First-principles data

crystal, symmetry, system, theory, remark, result, measured
Sn2Ge5Si, P3m1, -, GFN1-xTB (tight binding), -, cell volume per atom 26.0 Å³/atom, -
Co2RuPtCu4, P4mm, -, PBE, -, density ρ 11.10 g/cm³; nearest-neighbor distance averaged over all atoms 2.538 Å; unit cell dimension a 2.654 Å; c 14.20 Å; average distance from the Ru site to its 12 nearest neighbors 2.605 Å, -
rocksalt GaN, Fm-3m, -, PBE, -, cell volume per atom 9.7 Å³/atom, GaN (P63mc): volume 11.52 Å³/atom (diffraction)
WMoN2, P3m1, "P3m1-type order, 6% pairs of dissimilar atoms", PBEsol, -, formation energy from the elements -0.52 eV/atom, -
GeBiSbTe4, -, "sheet, +1% biaxial strain in its plane", PET-MAD-S 1.6 (machine-learned potential), -, "strain energy per atom 1.271 meV/atom; average in-plane stress σ_2D (+ tensile, − compressive) 0.880 N/m", -
B2 MgAu, -, -, PBE, -, single-crystal elastic constant C44 49.83 GPa; directionally averaged bare plasma frequency 8.715 eV; direction-averaged ρλ 8.880 10⁻¹⁶ Ω m²; Poisson's ratio ν_H in the Hill approximation 0.335; longitudinal sound velocity v_l (polycrystalline) 3.477 km/s; shear sound speed (polycrystalline) 1.731 km/s, -
SnTaS2Se2, P3m1, -, LDA, -, total density of states (TDOS) at E_F 0.486 states/eV per atom, -
CuZn3O4, P3m1, -, MACE-MPA-0 (machine-learned potential), -, compression modulus 128 GPa, -
cubic perovskite NaMoO3, -, -, LDA, -, G_H 106.7 GPa; modulus of elasticity (Hill average) 276.2 GPa; single-crystal elastic constant C11 483.1 GPa; single-crystal elastic constant C12 94.45 GPa; single-crystal elastic constant C44 69.74 GPa; Poisson's ratio ν_H in the Hill approximation 0.294, -
InCu3O2, P2, "+3.6% biaxial strain in the (001) plane, other dimensions held", B3LYP, -, calculated min. direct gap 1.326 eV, -
In3Te2S, I4/mmm, 3 GPa, r²SCAN+rVV10, -, N(E) within ~0.2 eV of E_F 0.385 states/eV per atom, -
Mg3CdZn2O6, Cm, +3% uniaxial strain along [010], PBEsol, doubtful: the differences between the cells may be largely numerical noise or rounding, electron effective mass 0.25 m_e, -
SnSb7, R3m, +1% uniaxial deformation along [11-20], SCAN, -, N(E) within ~0.2 eV of E_F 0.361 states/eV per atom; strain energy per atom 0.476 meV/atom; longitudinal stress in uniaxial tension (+) or compression (−) 0.502 GPa, -
alpha-AlH3, -, -2% uniaxial deformation along [0001], PBEsol, -, calculated E_gap 2.15 eV, "unstrained AlH3 (R-3c): optical gap 3.72 eV (powder, UV-vis diffuse reflectance absorption edge)"
Li3Ge, Fm-3m, cell parameters taken from In3Ge, r²SCAN, -, mean magnitude of the group velocity on the Fermi surface 5.708 10⁵ m/s, -
beta-Li3VO4, -, -, PBE, -, unit cell dimension a 6.349 Å; b-axis lattice constant 5.473 Å; c 5.003 Å; density ρ 2.594 g/cm³; nearest-neighbor distance averaged over all atoms 1.821 Å; distance from vanadium to the closest atom in its first coordination shell 1.726 Å, "a = 6.326, b = 5.446, c = 4.947 Å (diffraction, on the paper's own axes)"